DFT results

Compound, Space group, System, experimental value, Theory, Formation enthalpy [eV/atom]
ThMnSi2, Cmcm, -, -, r²SCAN, -0.63
3R-AgGaO₂, -, -, -, r2SCAN+rVV10, -1.47
monoclinic CuIn₃Sr₂, Cm, -, -, r²SCAN, -0.45
MgSnF6, R-3, -, -, r2SCAN+rVV10, -3.21
Th3As2N2, R-3m, -, -, r²SCAN, -1.81
cubic Al₆Na₈O₂₅Si₆, P23, -, -, HSE06, -2.73
tetragonal Cu₄MnSe₄, I4̄2m, -, -, r²SCAN, -0.34
monoclinic Ge₂HfO₆, C2/c, -, -, r²SCAN, -2.42
orthorhombic La₃Pd₄Zn₄, Immm, -, -, r²SCAN, -0.72
AgTe2, C2/m, -, -, r2SCAN+rVV10, 0.01
ZnMoN2, P63mc, -, -, r²SCAN, -0.43
monoclinic N₃ZnZr₆, P2₁/m, -, -, r²SCAN, -1.24
orthorhombic AlDy₂S, Cmcm, -, -, r²SCAN, -1.38
tetragonal MgMo₂O₄, I4̄m2, -, -, r²SCAN, -2.10
triclinic CuNi₃O₆, P1̄, -, -, r²SCAN, -0.95
Zr3S, P42/n, -, -, r²SCAN, -0.90
ScHf3N4, R-3m, -, -, r²SCAN, -2.00
hexagonal SV, P6₃/mmc, -, "formation enthalpy = -188 kJ/mol (B8, 298 K)", r²SCAN, -1.32
Mg4Nb2O9, P-3c1, -, "formation enthalpy = -4424 kJ/mol (powder, DSC heat of reaction of MgO with Nb2O5)", r²SCAN, -3.00
CaBe2Ge2-type Ir₂LaSi₂, -, -, -, r²SCAN, -1.10
Na2NiSn3O8, R3m, -, -, HSE06, -1.64
rhombohedral Au₁₇Ba₂, R3̄m, spin polarization neglected, -, r²SCAN, -0.31
orthorhombic F₅SbSr, Pbcm, -, -, r2SCAN+rVV10, -3.31
La3SiN, Pnma, -, -, r²SCAN, -0.96
cubic FNSn₂Sr₆, Fm3̄m, -, -, r2SCAN+rVV10, -1.38
Ti2ZnB2, Cmmm, -, -, r²SCAN, -0.77
rhombohedral BaINSr, R3̄m, -, -, r2SCAN+rVV10, -1.32
rhombohedral SbScTe₃, R3m, -, -, r2SCAN+rVV10, -0.77
cubic Al₂BFe₆, Fm3̄m, -, -, r²SCAN, -0.08
tetragonal CuHfSi₂, P4/nmm, -, -, r²SCAN, -0.47
HfCoGe2, Pbam, -, -, r²SCAN, -0.44
monoclinic As₂Ca₂O₇, C2, -, -, r²SCAN, -2.27